## aluminum nitride (AlN), (10-10)-oriented surface, 10.8-Å-thick slab
PBE0@PBE results
theoretical Eg^dir: 4.751 eV
experimental value: bulk AlN (wurtzite, P63mc): band gap = 6.0 eV (300 K)

## MoWNbSi₆ in #107, V(Nb)⁰, 36-atom simulation cell
DFT (PBE) results
near-Fermi-level density of states (DOS, window half-width ≈ 0.4 eV): 0.281 states/eV per atom

## palladium (Pd), (001)-oriented surface, 9.7-Å-thick slab
PW91 results
near-Fermi-level density of states (DOS, window half-width ≈ 0.2 eV): 2.051 states/eV per atom

## tin carbide (SnC) in #156, O(C) (site 1 of 3), on 1 of 12 sublattice sites
r2SCAN meta-GGA results
near-Fermi-level density of states (DOS, window half-width ≈ 0.4 eV): 0.086 states/eV per atom

## PdPt₃Si₂ in #21, V(Pt)⁰ (site 2 of 3), 24 atoms per supercell, pure elements as reference
DFT (PBE) results
E_form: 1.7 eV

## ordered RuGe₀.₅Si₀.₅ in #31
PET-OMAD-S (machine-learned potential) results
bulk modulus: 214 GPa

## CaB6 in Pm-3m
PET-OMat-S+D3(BJ) (machine-learned potential) results
E_f: -0.4 eV atom⁻¹
experimental value: formation enthalpy = -28.6 kcal/mol (298 K)

## ordered Hg₀.₄Mg₀.₂Zn₀.₄S₀.₄Te₀.₆ in #6
SevenNet-l3i5+D3(BJ) (machine-learned potential) results
volume: 28 Å3/atom

## HfAg₂BaO₄ in #12
MACE-MPA-0 (machine-learned potential) results
bulk modulus: 82 GPa

## scandium niobate (ScNbO₄) in #31, (100)-oriented surface, 6.8-Å-thick slab
DFT (PBEsol) results
average nearest-neighbor distance ⟨dNN⟩: 1.892 angstrom
film thickness t from the outermost nuclear positions: 6.232 angstrom
shortest interatomic distance: 1.772 angstrom

## SnGeO4 in Pnc2
DFT (PBEsol) results
mean separation ⟨d⟩ between germanium and its 6 closest neighbors: 1.933 angstrom

## zinc silicon nitride (ZnSiN₂) in #160, -1.2% biaxial strain in the (0001) plane, indexed on the ordered cell
DFT (PBEsol) results
lattice constant a: 3.022 angstrom
c lattice constant: 15.57 angstrom

## calcite-type GaBO3 in R-3c, neutral Li interstitial, 40-atom cell, from the pure elements
DFT-LDA results
remark: doubtful: it includes the strain energy of another functional's geometry
E_form: 1.2 eV

## SnGe₂CSi₈ in #8
r2SCAN meta-GGA results
near-Fermi-level density of states (DOS, window half-width ≈ 0.4 eV): 0.076 states/eV per atom
frequency of the highest optical mode at Γ in the computed cell: 674.1 cm^-1

## HfGe₃O₈ in #10
HSE06@PBE results
theoretical band gap: 3.4 eV

## rock-salt BaS in Fm-3m, (110) surface, 20.2 Å film
HSE06 hybrid DFT results
IP: 4.4 eV
experimental value: BaS (cubic, Fm-3m): ionisation energy = 4.9 eV (298 K, photoelectric threshold)

## CuMg₂ in #70, (010)-oriented surface, 8.9-Å-thick slab
DFT (PBEsol) results
surface energy σ: 1.1 J/m^2

## TiWC₂ in #187, (11-20)-oriented surface, 7.2-Å-thick slab
DFT (PBE) results
workfunction: 4.2 eV

## BeZrSi in #194, (11-20)-oriented surface, 7.4-Å-thick slab
DFT (PBE) results
remark: doubtful: the gap is so narrow that the bands may be crossed or inverted
theoretical Eg^dir: 0.121 eV

## ordered W₀.₇₅Mo₀.₂₅O₃ in #75, N(O) (site 6 of 6), x_N = 4.17%
DFT (PBEsol) results
total magnetization of the cell: 1 μ_B
maximum spin magnetic moment on a single atom: 0.402 μ_B

## sodium hexafluoroarsenate (NaAsF₆) in #225, (001)-oriented surface, 4.0-Å-thick slab
HSE06 hybrid DFT results
IP: 11.3 eV

## PbSe in Cmcm, sheet, 1 layer
HSE06@PBE results
remark: doubtful: the k-points may have missed a band edge, or a crossing of bands
theoretical band gap: 1.8 eV
experimental value: bulk PbSe (Fm-3m): band gap = 0.27 eV (powder, diffuse reflectance)

## GaAl₃As₃Bi in #160, V(Ga)⁰, 32-atom simulation cell
HSE06 hybrid DFT results
remark: doubtful: the moment doesn't fit the electron count, so bands are partly filled on this k-mesh
theoretical widest band gap in the vicinity of the Fermi level: 0.390 eV
theoretical occupied-unoccupied gap: 0.000 eV
total magnetization of the cell: 2 μ_B
maximum spin magnetic moment on a single atom: 0.242 μ_B

## VTaN in #129, neutral vanadium antisite on the Ta site, 24-atom simulation cell
r2SCAN meta-GGA results
mean outward relaxation of the nearest neighbours around the defect: -0.015 angstrom
displacement d_max of the most displaced host atom: 0.030 angstrom

## ordered Ga₀.₈Al₀.₂N in #82, C(N) (next to 4 Ga), on 1 of 15 sublattice sites
DFT (PBEsol) results
substitution energy E_sub: 3.8 eV

## ordered K₁.₅Na₀.₅Te in #115
SCAN results
effective mass of electrons: 0.29 m₀

## Ti8C2SeS in C222
DFT (PBEsol) results
volume: 16 Å3/atom

## alpha-molybdenum(VI) oxide
DFT (PBE) results
remark: doubtful: it includes the strain energy of another functional's geometry
E_f: -1.9 eV atom⁻¹
experimental value: formation enthalpy = -180.3 kcal/mol (orthorhombic MoO3 type, 298 K)

## Cd3ZnS2Se2 in Cm, (010) surface, 10.3 Å film
PET-OMAD-S (machine-learned potential) results
surface energy σ: 0.3 J/m^2

## NbHfO₄ in #88, (001)-oriented surface, 7.8-Å-thick slab
r2SCAN meta-GGA results
near-Fermi-level density of states (DOS, window half-width ≈ 0.2 eV): 0.809 states/eV per atom

## HfTiGe2Si2 in F222
DFT (PBE) results
lattice constant a: 5.059 angstrom
lattice parameter b: 8.662 angstrom
c lattice constant: 8.883 angstrom
calculated density: 7.300 g/cm3
average nearest-neighbor distance ⟨dNN⟩: 2.644 angstrom
shortest interatomic distance: 2.633 angstrom

## Ru₃Re in #194, (0001)-oriented surface, 6.4-Å-thick slab
optB88-vdW results
workfunction: 5.2 eV